AsClTe [P63mc], 2D sheet, 2 layers
functional: r2SCAN+D3(BJ)
remark: doubtful
E_vac − E_CBM: 6.82 eV

Ga2In4LaPd [P4/mmm], point defect Mg_In, 1 in 16
functional: rev-vdW-DF2
mean density of states in a window of roughly ±0.4 eV centred on E_F: 0.293 states/eV per atom

AgAlO2 [P63/mmc], Tl substituting for Al, 1 in 8
functional: HSE06
calculated widest gap in the density of states around E_F: 2.456 eV
calculated E_gap (HOMO-LUMO): 2.456 eV
experiment: undoped AgAlO2 (Pna21): band gap = 2.95 eV (powder)

As6Bi2Sn3 [Cm], vanadium at the tin position (site 3 of 3), 1 in 9
functional: r2SCAN
remark: doubtful: this method may have relaxed the cell to another structure than the given one
mean density of states in a window of roughly ±0.4 eV centred on E_F: 0.247 states/eV per atom
electron spin polarization in an energy window around E_F: 17.96 %

BaCoSe2O8 [R-3], N substituting for O (4-fold site), 1 in 24
functional: r2SCAN
total spin moment per cell: 10 μ_B
largest single-site spin moment (m_max): 2.807 μ_B

RbKAg2Te2 [P-3m1], (11-20) surface, 7.1 Å film
functional: HSE12s
calculated energy band gap: 2.23 eV

Co3Fe3Ni [R3m]
functional: PBEsol
a-axis length: 2.467 Å
c: 42.64 Å
D_calc: 8.934 g cm⁻³
mean nearest-neighbour distance: 2.457 Å
minimum distance between any two atoms: 2.441 Å

fcc zirconium, point defect Ti_Zr, 1 in 27
functional: PBEsol
mean density of states in a window of roughly ±0.4 eV centred on E_F: 1.408 states/eV per atom